| Crystal | Space group | System | Theory | Volume per atom [A^3/atom] | observed |
|---|---|---|---|---|---|
| Al | Fm-3m | +1% uniaxial strain along [110] | PET-MAD-S 1.6 (machine-learned potential) | 16 | unstrained Al (Fm-3m): volume 16.41 Å³/atom (diffraction) |
| AlBPSb | P3m1, trigonal | 9 GPa | PET-MAD-S 1.6 (machine-learned potential) | 18 | - |
| TiCuAl | I4mm, tetragonal | - | PBE | 15 | - |
| MoTiGe2Si2 | F222 | - | PET-MAD-S 1.6 (machine-learned potential) | 14 | - |
| TaTiC2 | R3m, rhombohedral | - | PBEsol | 13 | - |
| CdZn3Se4 | Cm | - | PBEsol | 24 | - |
| Ni2TlS2 | I4/mmm, tetragonal | - | PBE | 19 | volume 18.36 Å³/atom (diffraction) |
| silver (Ag) | Fm-3m, cubic | - | r²SCAN | 17 | volume 17.06 Å³/atom (diffraction) |
| yttrium nickel borocarbide (YNi2B2C) | I4/mmm, tetragonal | - | PET-OMAD-S (machine-learned potential) | 11 | - |
| TiAgGa2 | I-4m2 | - | r²SCAN | 16 | - |
| rock-salt niobium carbide | Fm-3m, cubic | (001) biaxial strain, ε = -0.8% | r²SCAN | 11 | unstrained NbC (Fm-3m): volume 11.16 Å³/atom (diffraction) |
| graphite (carbon) | P6_3/mmc, hexagonal | uniaxially strained by -1.5% along [11-20] | GFN1-xTB (tight binding) | 8 | unstrained C (P63/mmc): volume 8.82 Å³/atom (diffraction) |